Computed values

Si3NbC4 in Cmmm, orthorhombic / PBE / heat of formation 0.40 eV/atom
zinc-blende GaAs / GFN1-xTB (tight binding) (remark: without LO-TO splitting) / top zone-centre optical mode 212 cm⁻¹ [lab value: highest zone-centre phonon 269.1 cm⁻¹ (polycrystal, 295 K, micro-Raman)]
Fe2CoPt in Pmmm / PBEsol / DOS within ~0.2 eV of E_F 1.081 states/eV per atom / average Fermi velocity 2.928 10⁵ m/s / spin polarization around the Fermi energy -52.61 % / largest local spin magnetic moment μ_spin 2.646 Bohr magnetons
cubic double perovskite Sr2AlSbO6 / PBE+D4 (remark: doubtful) / hole eff. mass (directional harmonic avg.) 0.964 m_e
MnRuCo2Pb2 in P-3m1, +1.5% uniaxial strain along [1-100], other dimensions held / r2SCAN / DOS within ~0.2 eV of E_F 0.491 states/eV per atom / spin polarization around the Fermi energy 7.85 % / largest local spin magnetic moment μ_spin 3.781 Bohr magnetons
AlBN2 in Cm, monoclinic, -0.5% biaxial strain in the (001) plane / PW91 / strain energy E_s 0.724 meV atom⁻¹ / average of the two in-plane principal stresses (tension taken as positive) -2.662 GPa
GeSb2S4 in R3m, rhombohedral, -1.5% biaxial strain in the (0001) plane / LDA / volume 21.4 Å3/atom
Sc3NbN4 in Pm-3m, cubic / PBE / volume 11.1 Å3/atom